First-principles data

* SrMn2GaAsO3 (I4mm), (101) surface: r2SCAN meta-GGA γ_surf 0.73 J/m2
* AgAu4Zn2Al (P4/mmm, No. 123): HSE06 hybrid DFT calculated band gap 0.00 eV
* Cu2CrO5 (C2/c, No. 15): r2SCAN+U formation energy from the elements -1.18 eV/atom
* ScVN2 (Fd-3m, No. 227): DFT (PBEsol) K0 265 GPa
* TlFeO(CO3) (Pbca, No. 61): r2SCAN+U mean atomic volume 13.8 Å³ per atom
* chalcopyrite CdSnSb2 (103) surface: r2SCAN+rVV10 γ_surf 0.62 J/m2
* CrAu7Bi (P4mm): r2SCAN meta-GGA formation energy from the elements 0.06 eV/atom
* Ti3BO (R-3m, No. 166): r2SCAN meta-GGA net magnetization 0.00 μ_B/atom
* Fe2Co12P7 (P-6, No. 174): r2SCAN meta-GGA net magnetization 0.25 μ_B/atom
* VTe4 (P4/mcc): r2SCAN+rVV10 formation energy from the elements -0.24 eV/atom
* Y7Zn2H10 (105) surface (I4/mmm, No. 139): r2SCAN meta-GGA γ_surf 1.12 J/m2
* HfMo2O6 (P21/c, No. 14): r2SCAN meta-GGA mass per unit volume 7.50 g cm⁻³, energy above the lowest-energy combination of other phases 19 meV/atom, cohesive energy 6.51 eV/atom, total DOS at the Fermi energy 0.11 per eV per atom
* Li4Mn(O2)3 (R3c, No. 161): HSE06 hybrid DFT mean atomic volume 9.6 Å³ per atom
* BaCr2Te4 (P2/c, No. 13): r2SCAN meta-GGA mean atomic volume 32.9 Å³ per atom
* molybdenum mononitride (P63/mmc, No. 194): r2SCAN meta-GGA shear modulus 225 GPa, Young's modulus 563 GPa [measured: MoN (P63mc): shear modulus 190 GPa (ultrasonic sound velocities)]
* Cs4GeO3(NH2)2 (P21/c, No. 14): r2SCAN meta-GGA shear modulus 8 GPa, Young's modulus 21 GPa
* CaMnO(AsO4) (C2/c): r2SCAN meta-GGA mean atomic volume 11.9 Å³ per atom
* VSe (R-3m): r2SCAN+rVV10 calculated direct gap Eg^dir 1.28 eV
* LaYIn4 (Imm2, No. 44): r2SCAN meta-GGA mean atomic volume 27.1 Å³ per atom
* Mn3B4 (Immm): r2SCAN meta-GGA formation energy from the elements -0.39 eV/atom [measured: formation enthalpy -236.4 kJ/mol (orthorhombic, 298 K)]
* ZrWSe4 (P63/mmc, No. 194): r2SCAN+rVV10 formation energy from the elements -0.94 eV/atom
* Y4FeAs4O (Pmmn, No. 59): r2SCAN+rVV10 net magnetization 0.00 μ_B/atom
* colquiriite LiCAF: HSE06 hybrid DFT calculated band gap 10.31 eV [measured: band gap 12.65 eV (Li2ZrF6 type)]
* TiRu2P3 (Pmn21, No. 31): r2SCAN+rVV10 (remark: the magnetic order is undecided) maximum local magnetic moment 0.16 μB, μ0M 0.02 T, spin polarization ratio at the Fermi energy (absolute value) 10 %, min(E_non-FM) − EFM 0.0 meV per magnetic atom